Simulation summary

Zn4MnS5 (P3m1), at 600 K; r2SCAN meta-GGA; intragrain lattice thermal conductivity along a for a grain size of 100 nm: 4.5 W/(m K); κ_L along b in a single 100 nm grain: 4.5 W/(m K); c-axis lattice thermal conductivity of a single 100 nm grain: 3.1 W/(m K)
Sc3As2 (Pnma); r2SCAN meta-GGA; pressure coefficient dω/dp of the highest optical phonon: 3.9 cm-1/GPa; −∂ln ν/∂ln V for the topmost phonon mode: 1.24; γ_min for phonon modes with ω ≥ 50 cm-1: 0.8; K_0: 90 GPa
Sr₃SiO (Imma); r2SCAN + SOC (remark: The undoped crystal's own electrons and holes change the coefficient by 10 μV/K or more up to 10¹⁸ per cm³ at 600 K and up to 10¹⁹ at 900 K, and the second set's often at heavier doping and lower temperature too. Those values hang on the gap, and on giving electrons and holes the same relaxation time. r2SCAN usually makes a gap too narrow. HSE06 gives these bands a gap of 0.58 eV); a-axis Seebeck coefficient α_a (undoped, T = 300 K): -22 μV/K; a-axis Seebeck coefficient α_a (undoped, T = 600 K): -24 μV/K; a-axis Seebeck coefficient α_a (undoped, T = 900 K): -12 μV/K; intrinsic S_bb(300 K): -136 μV/K; intrinsic S_bb(600 K): 45 μV/K; intrinsic S_bb(900 K): 55 μV/K
rubidium hexachloroplatinate (Rb₂PtCl₆) (Fm3̄m); r2SCAN+rVV10 (remark: without LO-TO splitting); top zone-centre optical mode: 343 cm^-1
AlGaO₃ (Pna2₁); r2SCAN meta-GGA; conduction-band Fröhlich electron–phonon coupling constant: 1.86; stabilisation energy of the electron polaron: 141 meV; effective mass of the electron polaron: 0.50 mₑ; hole Fröhlich coupling constant: 12.3; mean longitudinal optical phonon energy: 74 meV
LaAuIn (P-62m); r2SCAN meta-GGA; √⟨u²⟩ per Cartesian component for La at 0 K: 0.037 Å; √⟨u²⟩ per Cartesian component for Au at 0 K: 0.036 Å; √⟨u²⟩ per Cartesian component for In at 0 K: 0.040 Å
strontium subnitride (Sr₂N) (R3̄m); r2SCAN+rVV10; phonon cutoff frequency: 419 cm^-1; average phonon frequency: 185 cm^-1; Debye temperature from the mean phonon frequency: 355 K; largest frequency gap in the phonon band structure: 55 cm^-1; zero-point vibrational energy: 34.4 meV per atom; c_v at 298 K: 0.364 J g⁻¹ K⁻¹
Nb₂AgLaO₇ (I4̄m2); r2SCAN meta-GGA; largest ω_LO among the polar modes: 889 cm^-1
PdCs₃H₅ (P4/mbm), CB electrons; r2SCAN + SOC; thermopower at 900 K for a doping level of 1e+18 cm⁻³: -712 μV/K; thermopower at 900 K for a doping level of 1e+19 cm⁻³: -514 μV/K; thermopower at 900 K for a doping level of 1e+20 cm⁻³: -318 μV/K; thermopower at 900 K for a doping level of 1e+21 cm⁻³: -138 μV/K
beta-zinc diphosphide; r2SCAN meta-GGA; ε(0): 10.1 [experiment: static permittivity = 9.3 (along c)]
Al₂InSb₃ (Cc); r2SCAN and r2SCAN+rVV10; electronic dielectric constant: 11.3; ionic dielectric constant: 1.59; refractive index n: 3.36; birefringence: 0.024; normal-incidence reflectance below the band gap: 0.293; electronic polarizability: 34.2 Å³ per formula unit
SnZrMg₂O₆ (R3), CB electrons; r2SCAN + SOC; thermopower at 300 K for a doping level of 1e+18 cm⁻³: -437 μV/K; thermopower at 300 K for a doping level of 1e+19 cm⁻³: -252 μV/K; thermopower at 300 K for a doping level of 1e+20 cm⁻³: -146 μV/K; thermopower at 300 K for a doping level of 1e+21 cm⁻³: -72 μV/K
MoLu₂O₆ (I4̄2m); r2SCAN meta-GGA (remark: has imaginary modes); largest imaginary phonon frequency: -75 cm^-1; phonon cutoff frequency: 987 cm^-1; frequency of the highest longitudinal optical (LO) mode at the Γ point: 987 cm^-1
VMnMgS₄ (Imm2), T = 300 K; r2SCAN meta-GGA; frequency at 50% cumulative lattice thermal conductivity for 100 nm grains: 63 cm^-1; frequency at 90% cumulative lattice thermal conductivity for 100 nm grains: 160 cm^-1
TaSbO₅ (C2/c); r2SCAN meta-GGA; mean Ta on-site force constant: 501 N/m; mean Sb on-site force constant: 622 N/m; mean O on-site force constant: 268 N/m
Ca3AsBr3 (Pm-3m); r2SCAN+rVV10; computed smallest direct gap: 1.95 eV
YbNa₂GeO₄ (I4̄2m); r2SCAN meta-GGA; vibrational free energy at 50 K: 57 meV per atom; vibrational free energy at 100 K: 55 meV per atom; vibrational free energy at 200 K: 43 meV per atom; vibrational free energy at 298 K: 23 meV per atom; vibrational free energy at 600 K: -77 meV per atom; vibrational free energy at 1000 K: -266 meV per atom
SbO(PO4) (C2/c), at 300 K; r2SCAN meta-GGA; intragrain lattice thermal conductivity along a for a grain size of 100 nm: 4.5 W/(m K); κ_L along b in a single 100 nm grain: 3.8 W/(m K); c-axis lattice thermal conductivity of a single 100 nm grain: 6.1 W/(m K)
IrPTe (P213); r2SCAN meta-GGA; c_v at 298 K: 0.191 J g⁻¹ K⁻¹
ordered AgTe₀.₅SeS₀.₅ (Cc); r2SCAN and r2SCAN+rVV10 (remark: signs depend on the cell's orientation); EO coefficient r51: -5.73 pm/V; EO coefficient r21: 2.48 pm/V; EO coefficient r11: 2.28 pm/V; EO coefficient r62: -2.27 pm/V
CaRhRuO6 (P-31c); r2SCAN meta-GGA; √⟨u²⟩ per Cartesian component for Ca at 0 K: 0.051 Å; √⟨u²⟩ per Cartesian component for Rh at 0 K: 0.034 Å; √⟨u²⟩ per Cartesian component for Ru at 0 K: 0.034 Å; √⟨u²⟩ per Cartesian component for O at 0 K: 0.058 Å
BiAgCaF₆ (P4₂nm), CB electrons; r2SCAN + SOC (remark: The electrons are so heavy that they may hop rather than move in bands, which the calculation assumes); thermopower at 300 K for a doping level of 1e+18 cm⁻³: -754 μV/K; thermopower at 300 K for a doping level of 1e+19 cm⁻³: -555 μV/K; thermopower at 300 K for a doping level of 1e+20 cm⁻³: -358 μV/K; thermopower at 300 K for a doping level of 1e+21 cm⁻³: -164 μV/K
SnSr₂ (Pnma), p-type transport; r2SCAN + SOC (remark: The undoped crystal's own electrons and holes change the coefficient by 10 μV/K or more up to 10¹⁸ per cm³ at 600 K and up to 10¹⁹ at 900 K, and the second set's often at heavier doping and lower temperature too. Those values, of which some even have their sign reversed, hang on the gap, and on giving electrons and holes the same relaxation time. r2SCAN usually makes a gap too narrow. HSE06 gives these bands a gap of 0.57 eV); peak thermoelectric power factor per relaxation time at 300 K: 4.9 ×10¹⁰ W/(m K² s); peak thermoelectric power factor per relaxation time at 600 K: 9.8 ×10¹⁰ W/(m K² s); peak thermoelectric power factor per relaxation time at 900 K: 14 ×10¹⁰ W/(m K² s)
K2(HCO3)F·H2O (P21/m); r2SCAN meta-GGA; K rms displacement from equilibrium along a, ⟨u_a²⟩^(1/2), at 298 K: 0.163 Å; rms displacement of K along the b axis at 298 K: 0.157 Å; rms displacement of K along c at 298 K: 0.175 Å; H rms displacement from equilibrium along a, ⟨u_a²⟩^(1/2), at 298 K: 0.181 Å; rms displacement of H along the b axis at 298 K: 0.218 Å; rms displacement of H along c at 298 K: 0.173 Å
ZnBeSi2N4 (I-4); r2SCAN meta-GGA (remark: signs depend on the cell's orientation); piezoelectric coefficient e14: 0.09 C/m²; piezoelectric coefficient e15: 0.17 C/m²; piezoelectric coefficient e31: 0.09 C/m²; piezoelectric coefficient e36: 0.09 C/m²
Ga₃CsS₅ (P2₁/c), T = 300 K; r2SCAN+rVV10; median mean free path of heat-carrying phonons: 28 nm; v_median of heat-carrying phonons: 1.7 km/s; median relaxation time τ of the heat carriers: 15 ps
calcium carbonate (CaCO₃) (P321); r2SCAN meta-GGA; phonon cutoff frequency: 1560 cm^-1; frequency of the highest longitudinal optical (LO) mode at the Γ point: 1560 cm^-1; average phonon frequency: 542 cm^-1; Debye temperature from the mean phonon frequency: 1040 K; largest frequency gap in the phonon band structure: 311 cm^-1; zero-point vibrational energy: 100.8 meV per atom [experiment: CaCO3 (R-3c): Debye temperature = 495 K (298 K, from elastic constants, sound velocities)]
Ag₃SbO₄ (P4₁22), CB electrons; HSE06 + SOC; thermopower at 300 K for a doping level of 1e+18 cm⁻³: -360 μV/K; thermopower at 300 K for a doping level of 1e+19 cm⁻³: -174 μV/K; thermopower at 300 K for a doping level of 1e+20 cm⁻³: -50 μV/K
TiMnSr₂O₅ (Ima2); r2SCAN+U and HSE06; elastic constant C11: 201 GPa; elastic constant C12: 104 GPa; elastic constant C13: 91.1 GPa; elastic constant C22: 186 GPa; elastic constant C23: 58.5 GPa; elastic constant C33: 205 GPa
lithium hexafluorogermanate (Li₂GeF₆) (P4₂/mnm), CB electrons; HSE06 + SOC; thermopower at 600 K for a doping level of 1e+18 cm⁻³: -556 μV/K; thermopower at 600 K for a doping level of 1e+19 cm⁻³: -359 μV/K; thermopower at 600 K for a doping level of 1e+20 cm⁻³: -173 μV/K; thermopower at 600 K for a doping level of 1e+21 cm⁻³: -47 μV/K
Ca₈P₅Cl (I4̄), T = 300 K; r2SCAN meta-GGA; 50% quantile of the κ_L-weighted phonon frequency distribution: 59 cm^-1; 90% quantile of the κ_L-weighted phonon frequency distribution: 219 cm^-1
Mo2SeS3 (P3m1); r2SCAN+rVV10; (s11 + s12) at T = 0 K: 3.72 1/TPa; elastic compliance S13 at 0 K: -0.81 1/TPa; elastic compliance S33 at 0 K: 21.4 1/TPa